Q: What does PBEsol give for monoclinic NiPt2Ti3 [P21/m, No. 11]?
A: The bulk modulus B0 is 175 GPa.

Q: What does optB88-vdW give for rhombohedral Sb2S2Se [R-3m, No. 166] (remark: doubtful: it includes the strain energy of another functional's geometry)?
A: The ΔEf is -0.3 eV/atom.

Task: estimate the rVV10 result for triclinic C6H12N4O8Ge [P-1, No. 2].
Answer: computed Eg (direct) 3.091 eV

Q: What does vdW-DF2 give for rhombohedral V2Ti2C3N [R-3m, No. 166]?
A: The volume is 10 Å^3/atom.

In the lab, unstrained Fe (Im-3m) shows a saturation moment per atom of 2.216 μB (near 0 K).
Task: estimate the r2SCAN result for cubic Fe [Fm-3m, No. 225] (+1% uniaxial strain along [111]) (remark: doubtful).
Answer: net spin moment 2.8 μB per atom

Task: estimate the SevenNet-l3i5 (machine-learned potential) result for trigonal In3Cu3Pd4Ni2 [P3m1, No. 156].
Answer: ΔEf -0.2 eV/atom

In the lab, Co (P63/mmc) shows an ordered moment of 1.71 μB (powder, for Co).
Q: What does BEEF-vdW give for rhombohedral Co [R-3m, No. 166]?
A: The mean density of states in a window of roughly ±0.2 eV centred on EF is 1.008 states/eV per atom, the Fermi-surface average of vF is 3.177 10⁵ m/s, the spin polarization near the Fermi level is -72.04 % and the maximum atom-resolved spin moment is 1.673 μ_B.

Task: estimate the PBEsol result for monoclinic BiCuO2 [P21/m, No. 11] (remark: doubtful).
Answer: direction-averaged optical dielectric constant 7.421 and orientationally averaged refractive index in the long-wavelength limit 2.724

Task: estimate the PET-OMAD-S (machine-learned potential) result for orthorhombic ordered NaSi0.75Ge0.25 [Pmm2, No. 25] (+0.5% biaxial strain in the (010) plane).
Answer: ΔE vs. the undeformed cell 0.293 meV atom⁻¹ and ⟨σ∥⟩ (tension positive) 0.398 GPa

Q: What does PET-OMAD-S (machine-learned potential) give for orthorhombic IrV5 [Cmmm, No. 65] (+3% biaxial strain in the (100) plane)?
A: The volume is 13 Å^3/atom.

Q: What does PBEsol give for trigonal Nb3KRb2O9 [P3m1, No. 156]?
A: The median optical transition energy E_med is 5.473 eV.

Q: What does optB88-vdW give for tetragonal Al2GeSe [I-42d, No. 122] (-1.6% biaxial strain in the (001) plane)?
A: The directional harmonic mean hole mass ⟨1/mh*⟩⁻¹ is 0.501 mₑ, the ΔE vs. the undeformed cell is 3.392 meV atom⁻¹ and the ⟨σ∥⟩ (tension positive) is -1.452 GPa.

Q: What does DD-r2SCANH give for triclinic ordered Na0.25Li0.75O [P1, No. 1] (Cm order) (remark: doubtful: the cells may differ in a second way, such as a distortion that only some of them made, so their differences needn't come from the stated change)?
A: The computed bandgap is 6.5 eV.

Q: What does r2SCAN+D3(BJ) give for monoclinic C7H4Cl2O [P21, No. 4] (+3% biaxial strain in the (001) plane)?
A: The directional harmonic mean hole mass ⟨1/mh*⟩⁻¹ is 2.986 mₑ, the ΔE vs. the undeformed cell is 1.047 meV atom⁻¹ and the ⟨σ∥⟩ (tension positive) is 0.445 GPa.

Q: What does r2SCAN give for hexagonal In2CuAu [P-6m2, No. 187]?
A: The mean density of states in a window of roughly ±0.2 eV centred on EF is 0.376 states/eV per atom.

Q: What does r2SCAN give for tetragonal Al4Cu3Co [P4/mmm, No. 123]?
A: The mean density of states in a window of roughly ±0.2 eV centred on EF is 0.198 states/eV per atom, the spin polarization near the Fermi level is 14.79 % and the maximum atom-resolved spin moment is 0.830 μ_B.

Task: estimate the r2SCAN+D3(BJ) result for RbPaF6 [Cmme] (at 5 GPa) (remark: doubtful: two programs disagree under rVV10).
Answer: directional harmonic mean hole mass ⟨1/mh*⟩⁻¹ 6.798 mₑ

Q: What does r2SCAN give for hexagonal V4C2GaSn [P-6m2, No. 187]?
A: The density is 6.888 g/cc, the mean nearest-neighbor separation is 2.215 angstrom, the unit cell dimension a is 3.004 angstrom, the lattice parameter c is 12.84 angstrom and the average distance from the Ga site to its 6 nearest neighbors is 2.692 angstrom.

Task: estimate the SevenNet-l3i5 (machine-learned potential) result for La4PdAg3 [Pmm2].
Answer: GH 9.06 GPa, polycrystalline Young's modulus (Hill) 25.62 GPa, isotropic Poisson ratio (VRH) 0.414, longitudinal sound speed in the polycrystalline material 2.920 km/s, transverse elastic wave velocity in the polycrystal 1.118 km/s and elastic Debye temperature θD 124.0 K

Task: estimate the PBEsol result for orthorhombic HMnOF [Cmc21, No. 36].
Answer: volume 11 Å^3/atom

Task: estimate the PET-OMat-S (machine-learned potential) result for Pd2CuGa [P4/mmm] (-1.6% biaxial strain in the (001) plane) (remark: without LO-TO splitting).
Answer: highest phonon wavenumber at q = 0 (without LO–TO splitting) 222 1/cm

Q: What does MACE-MPA-0 (machine-learned potential) give for rhombohedral Ga7P2As2Sb3 [R3m, No. 160]?
A: The GH is 28.33 GPa, the polycrystalline Young's modulus (Hill) is 72.61 GPa, the C11 is 96.42 GPa, the C12 is 35.31 GPa, the C13 is 30.19 GPa and the C33 is 114.6 GPa.

Task: estimate the r2SCAN result for tetragonal ordered NbCo2Al0.5Ga0.5 [P4/mmm, No. 123] (P4/mmm order with 33% unlike pairs).
Answer: mean density of states in a window of roughly ±0.4 eV centred on EF 0.710 states/eV per atom

Q: What does r2SCAN+D3(BJ) give for C22H14N2O2S [C2/c] (+1.6% biaxial strain in the (100) plane)?
A: The ΔE vs. the undeformed cell is 0.293 meV atom⁻¹ and the ⟨σ∥⟩ (tension positive) is 0.265 GPa.

Task: estimate the PBEsol result for Ba2Na4Sn2SeS5Te2 [Cm].
Answer: computed bandgap 1.9 eV

In experiments on unstrained Ni2SiO4 (Pnma), the ordered moment is 2.03 μB (for Ni, 2 K, neutron powder diffraction).
Task: estimate the MVS result for Ni2SiO4 [Fd-3m] (-1.5% uniaxial strain along [111], other dimensions held).
Answer: maximum atom-resolved spin moment 1.669 μ_B

Task: estimate the r2SCAN result for rhombohedral Al4ZnAs4S [R3m, No. 160] (-1.2% biaxial strain in the (0001) plane).
Answer: average electron effective mass 0.34 mₑ

Q: What does rev-vdW-DF2 give for W2TiMoS8 [P3m1] (+0.8% biaxial strain in the (0001) plane)?
A: The ΔE vs. the undeformed cell is 1.893 meV atom⁻¹ and the ⟨σ∥⟩ (tension positive) is 2.052 GPa.

Task: estimate the PBEsol result for rhombohedral ordered Hf0.75Ti0.25S2 [R-3m, No. 166].
Answer: directional harmonic mean hole mass ⟨1/mh*⟩⁻¹ 0.288 mₑ

Task: estimate the r2SCAN+D3(BJ) result for trigonal Sn3VHfS10 [P3m1, No. 156].
Answer: volume 22 Å^3/atom

Task: estimate the r2SCAN result for tetragonal Zn4CoHf5 [P4/mmm, No. 123].
Answer: volume 17 Å^3/atom

Q: What does TASK give for cubic SiCl4 [I-43m, No. 217] (at 0.5 GPa)?
A: The directional harmonic mean hole mass ⟨1/mh*⟩⁻¹ is 2.439 mₑ and the median optical transition energy E_med is 12.80 eV.